[DFT-LDA] ZrAl6 (Fm-3m): volume = 18 Å³ per atom
[r²SCAN+D3(BJ)] AgCN (R3m), biaxially strained by -1% in the (11-20) plane (remark: doubtful: it relaxed to a cell whose proportions differ from the given one's by over 8%): volume = 17 Å³ per atom
[r²SCAN] In3Sc3Sb2S4 (P-1): volume = 25 Å³ per atom
[GGA-PBEsol] MoFeIrGe (F-43m) (remark: not the ground state): volume = 13 Å³ per atom
[GGA-PBEsol] AuFeSb4 (P2/m), biaxially strained by -1.5% in the (001) plane: volume = 22 Å³ per atom
[r²SCAN+rVV10] GaAgCu4 (Cmmm): volume = 13 Å³ per atom
[PET-MAD-S 1.6+D3(BJ) (machine-learned potential)] PAt3 (R-3) (remark: doubtful: it relaxed to a cell whose proportions differ from the given one's by over 8%): volume = 42 Å³ per atom
[r²SCAN+SOC] AlBa2O4 (I4/mmm): volume = 15 Å³ per atom
[HISS] Co6USc3Ge2 (P3m1), biaxially strained by +1% in the (0001) plane: volume = 14 Å³ per atom
[HSE] Pb2FeNbO6 (Fm-3m), +1.6% uniaxial strain along [110] (remark: not the ground state): volume = 13 Å³ per atom
[PET-OMat-S (machine-learned potential)] Zn4S3Te (Pm): volume = 22 Å³ per atom
[DFT-LDA] Ni4Pt (I4/mmm): volume = 11 Å³ per atom
[r²SCAN] Ta4TiHf3Si4 (Amm2): volume = 17 Å³ per atom
[r²SCAN+rVV10] TiZrSSe3 (Pm): volume = 23 Å³ per atom
[MACE-MPA-0 (machine-learned potential)] CsGeSbBr6 (P312): volume = 44 Å³ per atom
[GGA-PBEsol] TiCsS2 (R3m): volume = 22 Å³ per atom
[r²SCAN] AlRuTi (Amm2), ε_[001] = +3%, uniaxial: volume = 16 Å³ per atom
[r²SCAN+D3(BJ)] SbB2NAs2 (Imm2), at 2 GPa: volume = 15 Å³ per atom
[EAM (force field)] Ni4PtPd2Fe (Pmmm): volume = 12 Å³ per atom
[MACE-MPA-0 (machine-learned potential)] SnTi3 (Pm-3m): volume = 18 Å³ per atom
[Stillinger-Weber (force field)] ordered Hg0.5Zn0.5Se (R3m): volume = 25 Å³ per atom
[GGA-PBEsol] Pb4CdS3Se2 (R3m): volume = 25 Å³ per atom
[GGA-PBEsol] TiHgCu2S4 (I-42m), ε_[100] = +1.5%, uniaxial: volume = 20 Å³ per atom
[r²SCAN+rVV10] 1T-HfSe2 (P-3m1), +4.5% uniaxial strain along [1-100]: volume = 26 Å³ per atom
[r²SCAN] Mg2Cd5Te7 (R3m): volume = 35 Å³ per atom
[WC] CrNaSe2 (P-3m1), at 1.5 GPa: volume = 20 Å³ per atom; vs experimental value: CrNaSe2 (R-3m) at ambient pressure: volume = 20.50 Å³/atom (300 K, diffraction)
[vdW-DF2] Ni5Ba6O15 (R32): volume = 15 Å³ per atom
[r²SCAN+D4] C4H6O2Se2 (P-1): volume = 12 Å³ per atom
[rev-vdW-DF2] NiPtF2 (R-3m): volume = 14 Å³ per atom
[r²SCAN+rVV10] Sn2W (Fddd): volume = 21 Å³ per atom
[GGA-PBEsol] MoZnH6 (R-3m): volume = 6 Å³ per atom
[PET-MAD-S 1.6 (machine-learned potential)] Sr2CdAuZn4 (Pm): volume = 22 Å³ per atom